tetragonal NbKO$_3$ in #99; vdW-DF; calculated largest energy gap near the Fermi level 1.547 eV; calculated ε(lowest unoccupied) − ε(highest occupied) 1.547 eV
tetragonal Ni$_6$PtCo in #123; PBEsol; density of states within about 0.4 eV of the Fermi energy 1.403 states/eV per atom; degree of spin polarisation around E$_F$ -59.48 %; maximum atom-resolved spin moment 1.821 μ_B
rhombohedral AgTi$_3$S$_6$ in #148; HSE06; density of states within about 0.2 eV of the Fermi energy 0.341 states/eV per atom
orthorhombic AgSbS$_2$ (100) in #62, d$_{slab}$ = 12.3 Å; PBEsol; E$_{surf}$ 0.36 J/m²
trigonal Mo$_2$VTiN$_4$ (11-20) in #156, d$_{slab}$ = 5.6 Å; PBEsol; E$_{vac}$ − E$_F$ 3.84 eV
CuBS2 in I-42d, Zn substituting for B, 1 in 10; HSE06 (remark: doubtful: it includes the strain energy of another functional's geometry); energy of substitution 0.43 eV
orthorhombic BaSO$_4$ (001) in #62, d$_{slab}$ = 10.7 Å; HSE06; average nearest-neighbor distance 1.686 angstrom; height difference between the highest and lowest nuclei in the film 10.00 angstrom; separation of the closest pair of atoms 1.448 angstrom
rhombohedral Bi$_2$Se$_2$Te in #160, two-dimensional crystal, thickness of 2 layers; PBEsol+D3(BJ); calculated band gap 0.42 eV [measured: bulk Bi2Se2Te (alloy, R-3m): band gap 0.25 eV (ARPES at 10-80 K)]
tetragonal Ga$_5$PAs$_2$Sb$_2$ (100) in #119, d$_{slab}$ = 8.2 Å; HSEsol; calculated band gap 1.16 eV
hexagonal AuTi$_6$As$_2$ (10-10) in #189, d$_{slab}$ = 18.2 Å; SOGGA; density of states within about 0.2 eV of the Fermi energy 1.096 states/eV per atom
trigonal ZnHgSeTe (11-20) in #156, d$_{slab}$ = 10.7 Å; r²SCAN; E$_{surf}$ 0.12 J/m²
monoclinic Ag$_8$AuPt$_2$ in #12; r2SCAN+rVV10 (remark: doubtful: it includes the strain energy of another functional's geometry); formation energy -0.02 eV atom⁻¹
tetragonal Ni$_4$La$_2$SbAs$_3$ in #115, point defect $\mathrm{Si_{Sb}}$, site fraction 1/4; r2SCAN+SOC; density of states within about 0.4 eV of the Fermi energy 0.530 states/eV per atom
tetragonal CuMg$_7$O$_8$ in #123, neutral point defect $\mathrm{V_{Mg}}$ (site 2 of 4), 64-atom supercell, referenced to the pure elements; r²SCAN (remark: doubtful); energy of formation 6.31 eV
tetragonal Al$_3$Co$_2$Nb (110) in #123, d$_{slab}$ = 4.0 Å; SevenNet-l3i5 (machine-learned potential); E$_{surf}$ 1.94 J/m²
cubic PuP in #225; HSE12s; calculated band gap 0.00 eV [measured: band gap 0 eV (a metal, no gap)]
monoclinic AlMnCa$_2$O$_5$ in #8, point defect $\mathrm{Si_{Al}}$, site fraction 1/4; PBEsol; density of states within about 0.4 eV of the Fermi energy 0.077 states/eV per atom; degree of spin polarisation around E$_F$ -5.70 %; net μ$_{spin}$ per cell 16.82 μ_B; maximum atom-resolved spin moment 3.424 μ_B
hexagonal Mo$_2$NbC$_3$ in #190; HSE06; calculated band gap 0.00 eV
Re3Fe3AlGa in Fmmm; PBEsol; formation energy 0.07 eV atom⁻¹
CaAl2O4 in P21/m, K substituting for Ca, 1 in 4; revM06; calculated ε(lowest unoccupied) − ε(highest occupied) 0.000 eV
hexagonal Cu$_6$Ba$_2$P$_3$ in #189, point defect $\mathrm{La_{Ba}}$, site fraction 1/6; r²SCAN; mean distance between the dopant and its 9 nearest neighbours 3.115 angstrom; per-atom volume change ΔV/V$_0$ -5.759 %
orthorhombic Ga$_5$CoIr$_6$ (001) in #71, d$_{slab}$ = 19.1 Å; HSE06; density of states within about 0.2 eV of the Fermi energy 0.211 states/eV per atom; degree of spin polarisation around E$_F$ 1.99 %; maximum atom-resolved spin moment 2.332 μ_B
CaY2Pd in P4/mmm, (110) surface, 7.5 Å film; PBEsol; E$_{surf}$ 0.82 J/m²
monoclinic AlNi$_2$Si$_2$Ge in #4; SevenNet-l3i5 (machine-learned potential); S-wave velocity of the polycrystalline material 2.796 km s⁻¹; Debye characteristic temperature from elastic data 391.4 K